Calculated properties

When MnP-type rhodium germanide is calculated with DFT-PBE, the average volume per atom is 15.5 Å³ per atom. In experiments on it, the volume is 15.01 Å³/atom (diffraction). We ran DFT (r2SCAN) on a (1 0 0) slab of tetragonal Li-La-Bi compound LiLaBi₂ in P4/nmm (9.1-Å-thick slab) and found that its density of electronic states g(E) within roughly 0.2 eV on either side of the Fermi level is 0.388 states/eV per atom. We ran DFT-PBEsol on the neutral O vacancy (next to 3 Al) in hexagonal In₂ScAlO₆ (indium scandium aluminum oxide) in P6̄m2 (periodic cell with 40 atoms) and found that its mean outward displacement of first-shell atoms from the defect site is 0.049 Å and its maximum atomic displacement in the host lattice is 0.049 Å. When a (0 1 0) slab of monoclinic Al₅InP₃As₃ in Cm (12.0-Å-thick slab) is calculated with HSE06@PBE, the EA is 4.08 eV. We ran DFT-PBE on a (1 1 0) slab of cubic nickel in Fm3̄m (6.2-Å-thick slab) and found that its density of electronic states g(E) within roughly 0.2 eV on either side of the Fermi level is 1.803 states/eV per atom, its spin polarisation in the vicinity of the Fermi level is -80.20 % and its maximum site-projected spin moment is 0.769 μ_B. When the (110) surface of Sc3Ga2N5 in I4/mmm (4.4 Å film) is calculated with PET-OMAD-S (machine-learned potential), the specific surface energy is 1.07 J m⁻². We ran DFT-PBE on a (0 1 0) slab of orthorhombic In-Sn compound InSn in Cmme (6.9-Å-thick slab) and found that its work function is 3.92 eV. When In2AsSb in P3m1 is calculated with DFT (LDA) (remark: doubtful: it includes the strain energy of another functional's geometry), the formation energy from the elements is -0.09 eV atom⁻¹. We ran DFT-PBEsol on a neutral Ta vacancy in TaNb2N3 in P-6m2 (24-atom cell) and found that its density of electronic states g(E) within roughly 0.4 eV on either side of the Fermi level is 0.284 states/eV per atom. We ran DFT-PBEsol on a (112̄0) slab of ilmenite-type zinc metatitanate in R3̄ (7.6-Å-thick slab) and found that its avg. NN distance r_NN is 1.881 Å, its vertical distance between the film's topmost and bottommost nuclei is 6.619 Å and its minimum distance between any two atoms is 1.810 Å. When EuAl2Ga2 in I4/mmm is calculated with DFT-PBE, the average volume per atom is 20.3 Å³ per atom. When a (1 0 0) slab of monoclinic Pb₄SSe₂Te in C2/m (21.3-Å-thick slab) is calculated with DFT-PBEsol, the specific surface energy is 0.49 J m⁻².